First-principles data

## alpha-BiFeO3
HSE06 hybrid DFT results
enthalpy of formation: -1.4 eV per atom

## SrB4O7 in C2
r2SCAN meta-GGA results
enthalpy of formation: -2.8 eV per atom
experimental value: SrB4O7 (orthorhombic, Pmn21): formation enthalpy = -3332.6 kJ/mol (298 K)

## Cu2FeCrO4 in P2/m, monoclinic
r²SCAN+U results
enthalpy of formation: -1.5 eV per atom

## LaCoGeH2 in P-6m2, hexagonal
r²SCAN+rVV10 results
enthalpy of formation: -0.5 eV per atom

## Ca2NiN2 in I4/mmm, tetragonal
r²SCAN+rVV10 results
enthalpy of formation: -0.9 eV per atom

## ZrO2 in I4/mmm, tetragonal
DFT (PBE) results
enthalpy of formation: -3.3 eV per atom
experimental value: ZrO2 (phase not stated): formation enthalpy = -260 kcal/mol

## Ca2Ge in Fm-3m
r2SCAN meta-GGA results
enthalpy of formation: -0.7 eV per atom

## Rb3Pd4F12 in P4/mmm
DFT (PBEsol) results
enthalpy of formation: -1.7 eV per atom

## Mg2ZnN2 in R-3m
r2SCAN meta-GGA results
enthalpy of formation: -0.7 eV per atom

## Mn3F8 in C2/m, monoclinic
r²SCAN+U results
enthalpy of formation: -2.8 eV per atom

## TbRhSn2 in Cmcm, orthorhombic
DFT (PBE) results
enthalpy of formation: -0.7 eV per atom

## LiCrGe2O6 in C2/c, monoclinic
r²SCAN+U results
enthalpy of formation: -2.1 eV per atom

## MgIrSn3 in P3121, trigonal
DFT (PBE) results
enthalpy of formation: -0.2 eV per atom

## FeF3 in Im-3, cubic
HSE06 hybrid DFT results
enthalpy of formation: -2.7 eV per atom
experimental value: FeF3 (R-3c): formation enthalpy = -1042 kJ/mol (298 K)

## NaNO3 in P63/m, hexagonal
r2SCAN meta-GGA results
enthalpy of formation: -1.0 eV per atom
experimental value: NaNO3 (R-3c): formation enthalpy = -0.9699 eV/atom (298 K)

## LaMnO3 in Im-3
r2SCAN meta-GGA results
enthalpy of formation: -3.0 eV per atom
experimental value: LaMnO3 (Pnma): formation enthalpy = -1425 kJ/mol (298.15 K, experimental standard enthalpy)